Simulation summary

According to optB88-vdW, D019 Co3W (space group P6_3/mmc, #194) (+3% isotropic strain within the (10-10) plane) has a density of states within about 0.2 eV of the Fermi level of 0.837 states/eV per atom, a spin polarisation near the Fermi level of -6.18 % and a largest spin moment on one atom of 0.415 μB.

According to PET-OMat-S (machine-learned potential), CaO6Pb2Pt (space group Cmmm, #65) (under an applied pressure of 7.5 GPa) (remark: without LO-TO splitting) has a highest zone-center phonon of 631 cm-1.

At the SevenNet-0 (machine-learned potential) level, ordered BaMg1.5Zn0.5 (space group R-3m, #166) shows a formation energy of -0.11 eV/atom.

According to r2SCAN, AgCrO2 (space group Cmcm, #63) has a volume of 11.9 Å³/atom. In experiments on AgCrO2 (R-3m), the volume is 11.90 Å³/atom (diffraction).

According to r2SCAN+rVV10, Al3CoPt2Ti3 (space group P-62m, #189) has a density of states within about 0.2 eV of the Fermi level of 0.433 states/eV per atom.

According to HSEsol+SOC, LiTe2Y (space group I4_1/amd, #141) has an elastic constant C13 of 15.07 GPa, an elastic constant C33 of 62.09 GPa, an elastic constant C44 of 20.34 GPa, a Poisson's ratio (Hill average) of 0.236, a longitudinal speed of sound in a polycrystal of 3.836 km/s and a transverse speed of sound in a polycrystal of 2.253 km/s.

According to PET-OMAD-S (machine-learned potential), CGe8Si (space group Imm2, #44) (remark: without LO-TO splitting) has a highest zone-center phonon of 499 cm-1.

At the TASK level, O6SbSr2Y (space group C2/m, #12) (lattice fixed to that of Sr2ScSbO6) shows a computed band gap of 6.04 eV.

According to HSE06, AsNO (space group P-4) has a computed smallest direct gap of 3.456 eV.

At the PBEsol level, BaLaPt4 (space group F-43m, #216) (lattice fixed to that of CaLaPt4) shows an electron-phonon coupling constant λ of 0.626 and an electrons' mean free path at 300 K of 4.492 nm.

According to r2SCANh, Ti2Sn2Te3SSe4 (space group P1) (remark: doubtful: it includes the strain energy of another functional's geometry) has an energy of mixing from TiSnS2Se2 and TiSnTe2Se2 in the C2 structure of 3.882 meV/atom.

According to HSE06, MgGa2Se4 (space group P-42m) has a formation energy of -0.91 eV/atom.

According to HSE06, Al3As3Ga4Sb4 (space group R3m, #160) has a computed smallest direct gap of 0.327 eV and a hole mass (harmonic mean over directions) of 0.155 m_e.

At the HSEsol level, MoNbS3Se (space group P3m1, #156) (+0.75% strain applied along the [11-20] axis) shows a computed band gap of 0.00 eV.

According to HSE06, HfN4TaTi2 (space group Cmmm, #65) (lattice fixed to that of HfZrTi2N4) (remark: doubtful: the k-mesh, or the interpolation on it, may be too coarse) has a density of states within about 0.2 eV of the Fermi level of 0.398 states/eV per atom.

According to r2SCAN+rVV10, AcHgIO6 (space group P312, #149) (+3% isotropic strain within the (10-10) plane) has a computed band gap of 1.93 eV.